Computed values

When YRu4Si6 (I-42m) (-4.5% uniaxial deformation along [110]) is calculated with GGA-PBEsol, the V/N is 16 A^3/atom. When CaMgV2O7 (C2) is calculated with PET-OMAD-S (machine-learned potential), the V/N is 13 A^3/atom. As measured, CaMgV2O7 (P21/c) has a volume of 12.36 Å³/atom (diffraction). We ran r²SCAN on CoPt4Zn (P4/mmm) and found that its V/N is 14 A^3/atom. When Ti2CuAl (Pmmm) (biaxially strained by +3% in the (001) plane) is calculated with optB88-vdW, the V/N is 16 A^3/atom. When Pb3Nb2O8 (R-3m) is calculated with MACE-MPA-0 (machine-learned potential), the V/N is 17 A^3/atom. We ran r²SCAN on HfPd (P4/nmm) and found that its V/N is 18 A^3/atom. We ran HISS on La4Zn3 (R-3) and found that its V/N is 28 A^3/atom. When ordered BeHg0.5Zn0.5Te0.5Se1.5 (Cm) (biaxially strained by -0.8% in the (001) plane) is calculated with PET-MAD-S 1.6 (machine-learned potential), the V/N is 23 A^3/atom. We ran PET-OMat-S (machine-learned potential) on CoNi5 (C2/m) (+1% biaxial strain in the (001) plane) and found that its V/N is 11 A^3/atom. We ran MACE-MPA-0 (machine-learned potential) on Zr3Se (Cmcm) and found that its V/N is 21 A^3/atom. When Mn5Ru (Amm2) is calculated with DFT-LDA, the V/N is 11 A^3/atom. We ran PET-OMat-S+D3(BJ) (machine-learned potential) on C3H6N8 (P-1) (at 2 GPa) and found that its V/N is 8 A^3/atom. Measurements on C3H6N8 (P-1) at ambient pressure find a volume of 8.57 Å³/atom (150 K, diffraction). When alpha-Cr (biaxially strained by -1% in the (001) plane) is calculated with MEAM (force field), the V/N is 12 A^3/atom. Experimentally, unstrained Cr (Im-3m) has a volume of 11.99 Å³/atom (diffraction). When anhydrous phase B (Mg14Si5O24) (biaxially strained by +1% in the (001) plane) is calculated with PET-MAD-S 1.6+D3(BJ) (machine-learned potential), the V/N is 10 A^3/atom. When unstrained Mg14Si5O24 (Pbam) is measured, the volume is 9.72 Å³/atom (diffraction). When Ag5Li4 (I4/mmm) is calculated with GGA-PBEsol, the V/N is 17 A^3/atom. We ran r²SCAN on PbSnZn2Te4 (R3m) and found that its V/N is 28 A^3/atom.